Task: estimate the r²SCAN result for orthorhombic GaCu₂S₃ (space group #44).
Answer: average Bader volume per Cu atom 13.2 Å^3, average Bader volume per Ga atom 12.5 Å^3 and average Bader volume per S atom 23.4 Å^3

Task: estimate the r²SCAN result for rhombohedral lanthanum aluminum oxide.
Answer: La-site Vzz 2.19 ×10²¹ V/m², La quadrupolar asymmetry parameter ηQ 0.00, magnitude of e²qQ/h at the La site 10.9 MHz, maximum lanthanum nuclear quadrupole resonance (NQR) frequency 2.34 MHz, Al-site Vzz 0.053 ×10²¹ V/m² and Al quadrupolar asymmetry parameter ηQ 0.00
When it is measured, the quadrupole coupling is 7.1 MHz (for La, give or take 0.4, for ¹³⁹La, by nuclear magnetic resonance, on a powder).

Task: estimate the r²SCAN result for tetragonal Ga₄InCo₅ (space group #123).
Answer: elastic stiffness C11 244 GPa, elastic stiffness C12 109 GPa, elastic stiffness C13 116 GPa, elastic stiffness C33 255 GPa, elastic stiffness C44 107 GPa and elastic stiffness C66 106 GPa

Q: What does r²SCAN give for tetragonal ZnPtBaGe₂ (space group #119)?
A: The Re(ε) at 633 nm is 4.8 and the imaginary part of the relative permittivity at 633 nm is 22.

Q: What does r²SCAN+U shifted to the HSE06 gap give for monoclinic MnCoO₄ (space group #15)?
A: The refractive index (589 nm, 65° from c) is 2.82, the refractive index along the b axis at 589 nm is 2.91 and the refractive index for 589 nm light polarised at an angle of 21° to the a-axis is 2.96.

Task: estimate the r²SCAN result for tetragonal Ga₃Pt₄ScBa₂ (space group #115).
Answer: optical reflectivity R at 450 nm 44 %, optical reflectivity R at 550 nm 46 %, optical reflectivity R at 633 nm 53 % and optical reflectivity R at 650 nm 54 %

Task: estimate the r²SCAN result for tetragonal Au₄MnMg (space group #123).
Answer: bulk modulus 118 GPa

Q: What does r²SCAN give for tetragonal Co₂YLaSi₂ (space group #99)?
A: The average net Bader charge per La atom is 1.24 e, the average net Bader charge per Y atom is 1.52 e, the average net Bader charge per Co atom is -0.59 e and the average net Bader charge per Si atom is -0.79 e.